Computed values

formula  symmetry  system  method  remark  result  experiment
Cu2CdGeS3Te  Cm  As substituting for S (site 1 of 2), 1 in 12  HSE  -  calculated widest band gap in the vicinity of the Fermi level 0.707 eV; calculated E_gap (HOMO-LUMO) 0.000 eV  -
TeSe2  -  two-dimensional (2D) nanosheet  WC  -  calculated widest band gap in the vicinity of the Fermi level 1.482 eV; calculated E_gap (HOMO-LUMO) 1.482 eV  -
monoclinic MgCd3Sn2O6  Pm  -  r²SCAN0+SOC  -  calculated widest band gap in the vicinity of the Fermi level 2.077 eV; calculated E_gap (HOMO-LUMO) 2.077 eV  -
monoclinic Sb2AsS2  C2/m  zinc-for-sulfur substitution (3-fold site), 12.5% Zn substitution  HISS+SOC  -  calculated widest band gap in the vicinity of the Fermi level 0.897 eV; calculated E_gap (HOMO-LUMO) 0.897 eV  -
tetragonal MgZnS2  P-4m2  antimony-for-zinc substitution, 1 out of 8  GGA-PBEsol  -  calculated widest band gap in the vicinity of the Fermi level 1.149 eV; calculated E_gap (HOMO-LUMO) 0.239 eV  -
rhombohedral Ca3Lu4O9  R3  sulfur-for-oxygen substitution (site 3 of 3), 11.1% S substitution  DD-RSH-CAM+SOC  -  calculated widest band gap in the vicinity of the Fermi level 5.967 eV; calculated E_gap (HOMO-LUMO) 5.967 eV  -
tetragonal Cu2GaAlS4  I-42m  -  HSE  -  calculated widest band gap in the vicinity of the Fermi level 2.167 eV; calculated E_gap (HOMO-LUMO) 2.167 eV  -
rhombohedral Ti5Pt5Ge3Si2  R3m  -  r²SCAN  -  calculated widest band gap in the vicinity of the Fermi level 1.088 eV; calculated E_gap (HOMO-LUMO) 1.088 eV  -
rhombohedral SrPdF6  R-3  neutral interstitial hydrogen, periodic cell with 32 atoms  r²SCAN+D3(BJ)-ATM  -  calculated widest band gap in the vicinity of the Fermi level 1.306 eV; calculated E_gap (HOMO-LUMO) 1.306 eV  -
rhombohedral VIn2AlO6  R3  -  HSE  doubtful  calculated widest band gap in the vicinity of the Fermi level 2.363 eV  -
rhombohedral CdZn6Se7  R3m  neutral selenium vacancy (site 4 of 7), periodic cell with 42 atoms  HSE  -  calculated widest band gap in the vicinity of the Fermi level 1.897 eV; calculated E_gap (HOMO-LUMO) 1.897 eV  -
monoclinic LiCaMgSiN3  C2/m  carbon-for-nitrogen substitution (4-fold site), 1 out of 12  HSE  -  calculated widest band gap in the vicinity of the Fermi level 2.221 eV; calculated E_gap (HOMO-LUMO) 1.519 eV; total spin magnetic moment of the cell 1 μ_B; largest single-site spin moment (m_max) 0.386 μ_B  LiCaMgSiN3 (C2/m): band gap 4.6 eV (powder, doped, UV/vis reflectance edge)